First-principles data

Calculations on Hf2Sn2SeS (P4mm, No. 99) with GGA-PBEsol yield a shear modulus (Hill average) of 40.28 GPa, a Young's modulus (Hill average) of 107.9 GPa, an elastic constant C11 of 177.8 GPa, an elastic constant C12 of 89.30 GPa, an elastic constant C13 of 56.67 GPa and an elastic constant C33 of 245.5 GPa.
With GGA-PBEsol, we obtain for Sc3AlO (Pm-3m, No. 221) a Drude plasma energy (mean over directions) of 3.714 eV, a resistivity times mean free path, ρλ (mean over directions) of 13.31 10⁻¹⁶ Ω m², a Poisson's ratio (Hill average) of 0.234, a longitudinal speed of sound in a polycrystal of 7.533 km/s, a transverse speed of sound in a polycrystal of 4.437 km/s and an elastic Debye temperature of 577.2 K.
With r²SCAN, we obtain for MgZn2CdTe4 (Pm) a mean distance from Zn to its 4 nearest neighbours of 2.686 Å and a mean distance from Cd to its 4 nearest neighbours of 2.806 Å.
With PET-OMAD-S (machine-learned potential), we obtain for Sr2Ir (Fm-3m, No. 225) a volume of 30 Å³ per atom.
With HSE, we obtain for InAlP2 (P-4m2) (+1.5% biaxial strain in the (110) plane) a theoretical smallest direct gap of 2.383 eV. When Al0.5In0.5P (alloy, F-43m) is measured, the smallest direct gap is 2.61 eV (film, 6e+17 carriers per cm³, p-type cladding layer in laser structure, photoreflectance).
With CHGNet 0.3.0 (machine-learned potential), we obtain for Ga3P2Sb (Cm, No. 8) (remark: without LO-TO splitting) a highest zone-center phonon of 259 cm⁻¹. In experiments on Ga3P2Sb (alloy, F-43m), the highest zone-centre phonon is 335 cm⁻¹ (film, Raman scattering).
Calculations on Pb3SiGe4 (Pmm2, No. 25) with r²SCAN+rVV10 yield a theoretical band gap of 0.0 eV.
Calculations on GaAl4N5 (Immm) (at 6 GPa) with LDA yield a theoretical smallest direct gap of 3.417 eV.